First-principles data

Er1 Se1 Te1 Tl1 (R3m, no. 160) by r2SCAN meta-GGA → mean density of states in a window of roughly ±0.2 eV centred on EF 0.207 states/eV per atom, ⟨vF⟩ 0.974 10⁵ m/s, spin polarisation near the Fermi level -67.22 %, largest single-site spin moment (m_max) 2.920 Bohr magnetons
ordered W0.5Mo0.5N (P3m1, no. 156) by AM05 → compression modulus 303 GPa
cubic GaAs by DFT (PBEsol) → G_VRH 41.69 GPa, aggregate Young's modulus Y (VRH) 104.5 GPa, elastic stiffness coefficient c11 109.3 GPa, elastic stiffness coefficient c12 51.32 GPa, elastic stiffness coefficient c44 53.18 GPa [observed: shear modulus = 46.6 GPa, Young's modulus = 116 GPa, C11 = 118.8 GPa (single crystal, 300 K), C12 = 53.72 GPa (zincblende, single crystal, 298 K, adiabatic), C44 = 59.4 GPa (at room temperature, on a single crystal)]
wurtzite AlP (P63mc) by WC → average volume per atom 21 A^3/atom